DFT results

revPBE gives rutile-type nickelous fluoride a K$_0$ of 94 GPa. In the lab, it shows a bulk modulus of 119 GPa.
rev-vdW-DF2 gives rhombohedral potassium metaborate [R-3c, #167] an E$_{form}$ of -2.4 eV/atom. When it is measured, the formation enthalpy is -981.6 kJ/mol (298.15 K).
MS2 predicts that monoclinic hexavanadium tridecaoxide [C2/m, #12] has a net magnetization of 0.2 μB/atom.
HSE predicts that hexagonal beryllium [P6$_3$/mmc, #194] has a second-order elastic constant C$_{33}$ of 400 GPa, a second-order elastic constant C$_{44}$ of 181 GPa and a second-order elastic constant C$_{66}$ of 148 GPa. As measured, it has a C33 of 336.4 GPa (hcp, single crystal, 298 K), a C44 of 162.5 GPa (hcp, single crystal, 298 K) and a C66 of 132.8 GPa (hcp, 300 K).
r2SCAN+D3 predicts that cubic plumbous fluoride [Fm-3m, #225] has a lattice parameter a of 5.904 Å. When PbF2 (Fm-3m) is measured, a = 5.93 Å (CaF2 type (C1), phase stable above 200 C).
HSE06+D3 gives elemental bismuth-I a second-order elastic constant C$_{33}$ of 53.7 GPa, a second-order elastic constant C$_{44}$ of 30.6 GPa and a second-order elastic constant C$_{66}$ of 35.5 GPa. Measurements on it find a C33 of 38.2 GPa (single crystal, 298 K, adiabatic), a C44 of 11.3 GPa (single crystal, 300 K) and a C66 of 19.4 GPa (single crystal, 301 K).
rVV10 gives orthorhombic lithium nickel phosphate [Pnma, #62] a lattice parameter a of 10.111 Å, a unit-cell parameter b of 5.904 Å and a cell parameter along the c axis of 4.719 Å. When it is measured, a = 10.03, b = 5.847, c = 4.677 Å (olivine, orthorhombic, single crystal, 300 K, Pnma setting, neutron diffraction, on the paper's own axes).
AM05 predicts that In4(P2S6)3 [P21/c] (remark: it relaxed far from the starting structure) has a lattice parameter a of 11.128 Å, a unit-cell parameter b of 10.558 Å, a cell parameter along the c axis of 18.327 Å and a unit cell parameter beta of 101.14 °.
LAK predicts that hexagonal Fe$_2$Mo$_3$O$_8$ [P6$_3$mc, #186] has a mean atomic volume of 11 Å3/atom. In the lab, it shows a volume of 11.16 Å³/atom (diffraction).
HSEsol predicts that Sb5O7I [P21/c] has a theoretical direct band gap of 3.55 eV. Experiment gives it an optical gap of 3.3 eV (2MC, single crystal, 298 K, optical absorption edge).
BLYP gives FeGe(OH)6 [P1] a mean atomic volume of 8 Å3/atom.
HSE predicts that α-ThSi2-type LaSi2 [I41/amd] has a theoretical VBM–CBM gap of 0.0 eV. When LaSi2 (I41/amd) is measured, the band gap is 0 eV (tetragonal, a metal, no gap).
AM05 gives hexagonal cupric selenide an E$_{form}$ of -0.1 eV/atom. Measurements on it find a formation enthalpy of -39.5 kJ/mol (α, 298.15 K, direct synthesis calorimetry).
rev-vdW-DF2 gives monoclinic digallium trisulfide [Cc, #9] (remark: without LO-TO splitting) an ω$_{max}$(Γ) of 382 1/cm. Experimentally, it has a highest zone-centre phonon of 411 cm⁻¹ (powder, infrared spectroscopy).
rVV10 gives B20 cobalt monosilicide [P2$_1$3, #198] a spin magnetic moment of Co of 0.00 Bohr magnetons.
vdW-DF3-opt2 predicts that cubic LiCu$_3$TiS$_4$ [P-43m, #215] has an E$_{form}$ of -0.9 eV/atom.